At the OFR2 level, orthorhombic Ag3CuRu2 (Amm2) shows a calculated band gap of 0.00 eV.
According to r²SCAN, monoclinic In3Al2P2N2As (Pm) (uniaxial [001] strain of +3%, laterally clamped) has a mean distance to the nearest neighbour of 2.215 Å, a shortest distance from Al to its first shell of neighbours of 1.906 Å and a longest distance from Al to its first shell of neighbours of 2.497 Å.
According to GGA-PBEsol, rhombohedral In4Al3P4As3 (R3m) (under 0.5 GPa) has a volume of 24.1 Å³ per atom.
According to GGA-PBEsol, trigonal CoPt2Cu2 (P-3m1) (uniaxially strained by -2.4% along [0001]) has a volume of 12.8 Å³ per atom.
According to GGA-PBEsol, B1 YN ([001]–[110] shear strain: +1.12%) (remark: doubtful: the gap is so narrow that the bands may be crossed or inverted) has a calculated band gap of 0.05 eV. Experiment gives unstrained YN (Fm-3m) a band gap of 1.5 eV.
According to GFN1-xTB (tight binding), rutile RuO2 (-1% (001) biaxial strain) has an energy relative to the unstrained cell of 1.414 meV/atom and a mean in-plane stress, positive in tension of -3.056 GPa.
According to GGA-PBEsol, triclinic MgCdZnSe2S (P1) (P1 ordering, 56% unlike pairs) has a hole mass (harmonic mean over directions) of 0.338 m_e and an energy relative to the C2 order of -0.687 meV/atom.
At the MACE-MPA-0 (machine-learned potential) level, tetragonal Ti3AuIn2 (P4/mmm) shows a shear modulus (Hill average) of 46.31 GPa, a Young's modulus (Hill average) of 120.5 GPa, an elastic constant C11 of 154.9 GPa, an elastic constant C12 of 58.90 GPa, an elastic constant C13 of 85.90 GPa and an elastic constant C33 of 136.7 GPa.
At the HSE level, tetragonal ScRhSnAl4 (P4/mmm) (+0.5% (100) biaxial strain) shows a calculated band gap of 0.00 eV.
At the HSE level, rhombohedral RuCo2Ni2Si10 (R3m) (under 3 GPa) shows a volume of 12.8 Å³ per atom.
At the SCAN level, tetragonal IrCoAl2 (P4/mmm) (+3% (001) biaxial strain) shows a calculated band gap of 0.00 eV.
According to rigid-ion Morse (force field), trigonal ZnO (P3m1) (+3.6% (0001) biaxial strain, out-of-plane dimension fixed) has an energy relative to the unstrained cell of 29.70 meV/atom and a mean in-plane stress, positive in tension of 10.38 GPa.
According to MACE-MPA-0 (machine-learned potential), orthorhombic IrNi2Cu2 (Imm2) has a shear modulus (Hill average) of 74.83 GPa, a Young's modulus (Hill average) of 197.5 GPa, a Poisson's ratio (Hill average) of 0.319, a longitudinal speed of sound in a polycrystal of 4.860 km/s, a transverse speed of sound in a polycrystal of 2.504 km/s and an elastic Debye temperature of 363.1 K.
According to MACE-MPA-0 (machine-learned potential), orthorhombic Fe3Co (Immm) (+4.5% (010) biaxial strain, out-of-plane dimension fixed) has an energy relative to the unstrained cell of 67.86 meV/atom and a mean in-plane stress, positive in tension of 18.24 GPa.
At the MACE-MPA-0 (machine-learned potential) level, trigonal AuCo2InSn4 (P-3m1) shows a volume of 20.9 Å³ per atom.
At the SCAN level, orthorhombic Cs2O (Pnma) shows a volume of 30.4 Å³ per atom. Experimentally, Cs2O (R-3m) has a volume of 33.10 Å³/atom (diffraction).
At the GGA-PBEsol level, cubic Ba2RuZnO6 (Fm-3m) (remark: not the ground state) shows a density of states within about 0.2 eV of the Fermi level of 0.518 states/eV per atom, a spin polarisation near the Fermi level of 86.78 % and a largest spin moment on one atom of 1.024 μB.
At the HSE level, orthorhombic TaW3Pt2 (Cmmm) shows a lowest optical phonon at the zone centre (negative if imaginary) of 30.52 cm⁻¹.
According to PET-OMAD-S (machine-learned potential), V3Mo4 (I4/mmm) (+0.75% biaxial strain in the (110) plane) has a volume of 14.3 Å³ per atom.
According to GGA-PBEsol, tetragonal HfMoNb (I4mm) has an energy of formation of -0.05 eV per atom.
According to HSE, orthorhombic ZrNbRu2Co2 (Imm2) (at the lattice parameters of TiNbRu2Co2) has a density of states within about 0.2 eV of the Fermi level of 0.800 states/eV per atom.
At the PET-OMAD-S+D3(BJ) (machine-learned potential) level, trigonal AlS (P-3m1) shows a shear modulus (Hill average) of 24.13 GPa, a Young's modulus (Hill average) of 59.94 GPa, an elastic constant C11 of 107.3 GPa, an elastic constant C12 of 27.94 GPa, an elastic constant C13 of 12.44 GPa and an elastic constant C33 of 53.30 GPa.
According to r2SCAN+D3(BJ)-ATM, rhombohedral Hf3Ru4Zn (R-3m) (+3% (0001) biaxial strain) has a density of states within about 0.2 eV of the Fermi level of 0.425 states/eV per atom, an energy relative to the unstrained cell of 30.00 meV/atom and a mean in-plane stress, positive in tension of 9.857 GPa.
According to r2SCAN+rVV10, PbGe5Se8 (C2/m) has a calculated band gap of 0.00 eV.
At the OFR2 level, Pt5Li (P4/mmm) shows a volume of 14.6 Å³ per atom.
At the GGA-PBEsol level, Ga4Al3Sb2As5 (Imm2) shows an energy of formation of -0.27 eV per atom.
At the SevenNet-0 (machine-learned potential) level, tetragonal SrCuCl4 (I4/mcm) shows a shear modulus (Hill average) of 11.34 GPa, a Young's modulus (Hill average) of 30.64 GPa, an elastic constant C11 of 49.06 GPa, an elastic constant C12 of 24.30 GPa, an elastic constant C13 of 24.40 GPa and an elastic constant C33 of 66.02 GPa.
According to SevenNet-0 (machine-learned potential), orthorhombic CoRuAgCu (Pmm2) has a lowest optical phonon at the zone centre (negative if imaginary) of 60.65 cm⁻¹.
According to GLLB-SC, triclinic C14H12Cl6Si2 (P-1) (under 1.5 GPa) has a mean electron mass of 2.74 electron masses.
According to r²SCAN, rhombohedral Sb2Te3 (R-3c) (uniaxially strained by -2% along [1-100]) (remark: doubtful: the cells may differ in a second way, such as a distortion that only some of them made, so their differences needn't come from the stated change) has a shortest distance from Sb to its first shell of neighbours of 2.872 Å.
At the SG4 level, orthorhombic Y8P4TeSe3 (Imm2) (under 0.5 GPa) shows a volume of 23.1 Å³ per atom.
According to r2SCANh, Cu2ZnHfS4 (I-4) has a calculated smallest direct gap of 2.596 eV.